Calculated properties

formula; space group; method; remark; formation energy [eV per atom]; measured
WCrS₄; P6̄m2, hexagonal; LDA; doubtful: it includes the strain energy of another functional's geometry; -0.9; -
ScGeSbTe4; Cccm; PBE; -; -0.4; -
ordered Hg₀.₇₅Zn₀.₂₅S₀.₂₅Se₀.₇₅; R3m, rhombohedral; PET-OMat-S (machine-learned potential); -; -0.3; -
La₃RuAl₂O₉; P4/mmm, tetragonal; LAK; doubtful: it includes the strain energy of another functional's geometry; -3.2; -
Co₅Pd; P3̄m1, trigonal; PBEsol; -; 0.1; -
Zr₂Ti₂VN₅; R3m, rhombohedral; PET-OMat-S (machine-learned potential); -; -1.6; -
AgCoFeF₆; P4₂nm, tetragonal; PBE+U; -; -2.2; -
NiRh₂Al₅; Pmm2, orthorhombic; PET-OMat-S (machine-learned potential); -; -0.6; -
Co₂MnGe; Fm3̄m, cubic; SevenNet-l3i5 (machine-learned potential); -; -0.3; formation enthalpy -127 kJ/mol, or -0.328 eV per atom (give or take 0.031, at 298 K, by direct synthesis calorimetry)
ordered Zr₀.₅Ti₀.₅N; C2/m, monoclinic; PET-OMat-S (machine-learned potential); -; -1.8; -
Na₂AlBZrO₆; R3m, rhombohedral; PBEsol; -; -2.6; -
Ta₄VN₅; P6̄m2, hexagonal; PBEsol; -; -1.3; -